First-principles data

We ran PBEsol on the thorium cobalt germanide ThCoGe2 [Cmcm] and found that its atomic volume is 18.0 Å^3/atom. When the La-Mg-Ag compound La2Mg3Ag [P4_332] is calculated with r²SCAN, the atomic volume is 26.4 Å^3/atom. When the lithium aluminum nitride Li3AlN2 [Ia-3] is calculated with r²SCAN, the atomic volume is 8.7 Å^3/atom. As measured, Li3AlN2 (Ia-3) has a volume of 8.87 Å³/atom (diffraction). We ran r²SCAN on the calcium lanthanum rhodium germanide CaLaRh2Ge2 [Pmma] and found that its atomic volume is 21.0 Å^3/atom. When the lanthanum indium nitride La9InN6 [Cmmm] is calculated with PBE, the atomic volume is 22.5 Å^3/atom. We ran r²SCAN on the uranium scandium titanium silicide U2ScTiSi2 [P4/nmm] and found that its atomic volume is 18.5 Å^3/atom. We ran r²SCAN+rVV10 on KTi2As2H [P4/mmm] and found that its atomic volume is 19.6 Å^3/atom. We ran r²SCAN on CaLuPd2 [P4/mmm] and found that its atomic volume is 20.9 Å^3/atom. We ran r²SCAN on HoNiSb2 [P4/nmm] and found that its atomic volume is 21.9 Å^3/atom. When the Ba-Sc-Pt compound BaScPt2 [P2_1/m] is calculated with r²SCAN, the atomic volume is 23.7 Å^3/atom. When Ni2IrGa2 [Immm] is calculated with LDA, the atomic volume is 12.1 Å^3/atom. We ran r²SCAN on the sodium lanthanum titanium oxide NaLaTi2O6 [Pmc2_1] and found that its atomic volume is 11.6 Å^3/atom.